rhombohedral LiCu (R$\bar{3}$m, No. 166), at the lattice parameters of LiZn by GGA-PBEsol -> mean nearest-neighbour distance 2.699 angstrom, avg. NN distance at the Cu site (12 neighbors) 2.726 angstrom
rhombohedral MgPbS$_2$ (R3m, No. 160) by GGA-PBEsol (remark: without LO-TO splitting) -> highest optical phonon frequency at Γ 328 cm^-1
rhombohedral BiIn$_3$O$_6$ (R3, No. 146) by HSE06 -> calculated band gap E$_g$ 2.92 eV
orthorhombic Sn$_3$Ge$_3$Si$_4$ (Imm2, No. 44), uniaxial strain ∥ [010]: -0.75% by LDA (remark: doubtful) -> density of states within about 0.2 eV of the Fermi energy 0.058 states/eV per atom
trigonal CdHgSeTe (P3m1, No. 156) by GGA-PBE -> E$_{form}$ -0.36 eV atom⁻¹
TaSi (Cmmm) by GGA-PBE -> density of states within about 0.2 eV of the Fermi energy 0.415 states/eV per atom, avg. Fermi velocity v$_F$ 8.207 10⁵ m/s, Voigt–Reuss–Hill shear modulus 88.10 GPa, VRH Young's modulus 227.3 GPa, ν$_H$ 0.290, longitudinal sound velocity v$_l$ (polycrystalline) 5.212 km/s
monoclinic WMoN$_2$ (C2/m, No. 12), +1% axial strain along [010] at fixed cross-section by MACE-MPA-0 (machine-learned potential) -> strain energy per atom 2.150 meV per atom, uniaxial normal stress (compression negative) 6.810 GPa
cubic TiAg$_3$ (Pm$\bar{3}$m, No. 221) by EAM (force field) -> softest optical mode frequency at q = 0 (negative if unstable) 114.8 cm^-1
rhombohedral TaVB$_2$ (R$\bar{3}$m, No. 166) by PET-OMat-S (machine-learned potential) -> softest optical mode frequency at q = 0 (negative if unstable) 225.2 cm^-1
rhombohedral B$_5$P$_3$As$_2$ (R3m, No. 160), uniaxial strain ∥ [0001]: -3% by GGA-PBEsol -> softest optical mode frequency at q = 0 (negative if unstable) 106.2 cm^-1, ⟨ε$_∞$⟩ 9.570, static refractive index n(0) averaged over directions 3.094, signed birefringence (n$_ε$ − n$_ω$) -0.048
trigonal K$_2$PtC$_2$ (P$\bar{3}$m1, No. 164) by GGA-PBE -> softest optical mode frequency at q = 0 (negative if unstable) 52.12 cm^-1
Al2GaP2As (Imm2) by GGA-PBEsol -> cell volume per atom 21.1 A^3/atom
tetragonal FePt$_2$Ni$_9$ (P4/mmm, No. 123) by PET-OMat-S (machine-learned potential) -> cell volume per atom 11.7 A^3/atom
tetragonal BaCaHf$_2$O$_6$ (P4/mmm, No. 123), at the lattice parameters of BaPbHf$_2$O$_6$ by GGA-PBEsol -> electron effective mass m* 0.47 m₀
cubic NiV$_2$ (Fm$\bar{3}$m, No. 225) by AM05 -> cell volume per atom 13.9 A^3/atom
monoclinic PdCoSi$_2$ (P2$_1$/m, No. 11) by PET-OMat-S (machine-learned potential) -> E$_{form}$ -0.53 eV atom⁻¹
monoclinic InGaO$_3$, uniaxial strain ∥ [010]: -0.5% by PET-OMAD-S (machine-learned potential) -> strain energy per atom 0.208 meV per atom, uniaxial normal stress (compression negative) -1.055 GPa
rhombohedral GeC (R$\bar{3}$m, No. 166) by PBE0@PBE -> calculated band gap E$_g$ 1.69 eV
monoclinic K$_2$PbSnO$_3$ (C2, No. 5), (001) plane strained biaxially by +1% by GGA-PBEsol -> strain energy per atom 0.440 meV per atom, average in-plane normal stress (+ tensile, − compressive) 0.497 GPa
rhombohedral BaTiO3 (R3m), -1.2% biaxial strain in the (0001) plane by PET-OMat-S+D3(BJ) (machine-learned potential) -> softest optical mode frequency at q = 0 (negative if unstable) 169.3 cm^-1
GaSb, (111) plane strained biaxially by -4.5% by GGA-PBE -> calculated band gap E$_g$ 0.00 eV [experiment: unstrained GaSb (F-43m): band gap = 0.8 eV (80 K, optical absorption edge)]
LiCo2F7 (C2/c) by PBE+U -> magnetic moment per atom 0.00 μB/atom
hexagonal MoTiS$_4$ (P$\bar{6}$m2, No. 187) by rev-vdW-DF2 -> ρ 4.107 g/cc, mean nearest-neighbour distance 2.419 angstrom, lattice parameter a 3.239 angstrom, c lattice constant 12.11 angstrom, avg. NN distance at the Ti site (6 neighbors) 2.415 angstrom
InSb, uniaxial strain ∥ [111]: +0.8% by GGA-PBEsol -> strain energy per atom 0.432 meV per atom, uniaxial normal stress (compression negative) 0.522 GPa